At the MACE-MPA-0 (machine-learned potential) level, Ti3NbHf2C6 (C2/m, No. 12) ((001) in-plane biaxial strain of -3.6%) shows a volume of 10.6 Å³ per atom.

At the MACE-MPA-0 (machine-learned potential) level, Hg2ZnTe3 (Imm2) (-0.75% uniaxial strain along [100]) shows a volume of 34.4 Å³ per atom.

At the DFT (PBE) level, PdPtSi (F-43m, No. 216) shows a volume of 15.7 Å³ per atom.

As measured, unstrained PbCl2 (Pnma) has a volume of 25.91 Å³/atom (diffraction). At the DFT (PBE) level, cotunnite (lead dichloride) (Pnma, No. 62) ((010) in-plane biaxial strain of +1.5%) shows a volume of 28.7 Å³ per atom.

At the PET-MAD-S 1.6 (machine-learned potential) level, Hf3CN2 (P-3m1, No. 164) shows a volume of 12.0 Å³ per atom.

At the PET-OMAD-S (machine-learned potential) level, AlGa3N4 (Pmc21, No. 26) (-3% uniaxial strain parallel to [100]) shows a volume of 11.0 Å³ per atom.

According to PBEsol+D3(BJ), Cd2HgSeTe2 (I-4m2, No. 119) has a volume of 31.8 Å³ per atom.

Experiment gives SiO2 (Fd-3m) at ambient pressure a volume of 15.04 Å³/atom (diffraction). According to PET-MAD-S 1.6 (machine-learned potential), SiO2 (Fd-3m) (at 1.5 GPa) has a volume of 16.7 Å³ per atom.

According to PET-MAD-S 1.6 (machine-learned potential), GaCd2CuS4 (I-42m, No. 121) has a volume of 21.8 Å³ per atom.

According to DFT (PBEsol), Mo3WHf2N6 (P3m1, No. 156) has a volume of 10.4 Å³ per atom.

Experiment gives K2MoO4 (C2/m) a volume of 18.21 Å³/atom (diffraction). At the PET-OMAD-S (machine-learned potential) level, K2MoO4 (Fd-3m) shows a volume of 17.3 Å³ per atom.

Measurements on unstrained HgSe (F-43m) find a volume of 27.98 Å³/atom (diffraction). According to MACE-MPA-0 (machine-learned potential), zinc-blende mercury(II) selenide (F-43m, No. 216) ((001) in-plane biaxial strain of +3%) has a volume of 31.4 Å³ per atom.

According to DFT-LDA, Al2NP (R3m, No. 160) ((0001) in-plane biaxial strain of +2%) has a volume of 15.1 Å³ per atom.

Experiment gives SiC (R3m) at ambient pressure a volume of 10.36 Å³/atom (diffraction). At the DFT (PBEsol) level, 4H-carborundum (P63mc, No. 186) (at 4 gigapascals) shows a volume of 10.2 Å³ per atom.

According to DFT-LDA, IrPdNi2Ge4 (Pm) has a volume of 14.1 Å³ per atom.

According to r2SCAN meta-GGA, Pd2Cu2InSnBi2 (P3m1) has a volume of 20.7 Å³ per atom.

According to PET-OMat-S+D3(BJ) (machine-learned potential), Cd4Se3Te (P3m1, No. 156) (-1.5% uniaxial strain parallel to [0001]) has a volume of 30.0 Å³ per atom.

According to PET-OMat-S (machine-learned potential), Ta3ZrC4 (C2/m, No. 12) has a volume of 11.6 Å³ per atom.

At the r2SCAN meta-GGA level, CoPtO2 (R-3m, No. 166) (-3% uniaxial strain parallel to [11-20]) shows a volume of 10.1 Å³ per atom.

According to MACE-MPA-0 (machine-learned potential), PdPtTi2Si4 (Pm, No. 6) ((100) in-plane biaxial strain of -2.4%) (remark: doubtful: it relaxed to a cell whose proportions differ from the given one's by over 8%) has a volume of 15.6 Å³ per atom.

At the PBE+D3(BJ) level, Mo4S7Se (Pm) (-4.5% biaxial strain in the (001) plane) shows a volume of 16.3 Å³ per atom.

Measurements on CdO (Fm-3m) find a volume of 12.95 Å³/atom (diffraction). At the r2SCAN meta-GGA level, monteponite (cadmium monoxide) shows a volume of 13.2 Å³ per atom.

According to PBE+D3(BJ), InGaSSe (P-6m2) (at 4 GPa) has a volume of 23.0 Å³ per atom.

According to DFT (PBEsol), Mg2ZnO3 (P-3m1) (+0.5% biaxial strain in the (11-20) plane) has a volume of 9.5 Å³ per atom.

According to DFT-LDA, PbSiSb2 (R3m, No. 160) (at 4 gigapascals) has a volume of 26.7 Å³ per atom.

Measurements on unstrained AuAl2 (Fm-3m) find a volume of 18.00 Å³/atom (diffraction). At the optB88-vdW level, purple plague (gold dialuminide) (-0.5% uniaxial strain parallel to [111]) shows a volume of 19.0 Å³ per atom.

According to CHGNet 0.3.0 (machine-learned potential), MoWO6 (Amm2, No. 38) ((001) in-plane biaxial strain of -1%) has a volume of 14.4 Å³ per atom.

Experiment gives unstrained AgCl (Fm-3m) a volume of 21.33 Å³/atom (diffraction). At the r2SCAN meta-GGA level, rock-salt silver monochloride (Fm-3m, No. 225) (+3% uniaxial strain parallel to [001]) shows a volume of 21.5 Å³ per atom.

According to DFT (PBEsol), GaScYN3 (P3m1, No. 156) ((0001) in-plane biaxial strain of -3.6%) has a volume of 11.0 Å³ per atom.

According to DFT (PBEsol), FeHgBa2S4 (P4/mmm, No. 123) ((110) in-plane biaxial strain of -1%) has a volume of 26.9 Å³ per atom.

According to GFN1-xTB (tight binding), Si4CGe3 (Amm2, No. 38) has a volume of 19.7 Å³ per atom.

At the PBE+U level, CrBa2P2O9 (P21/m, No. 11) shows a volume of 14.5 Å³ per atom.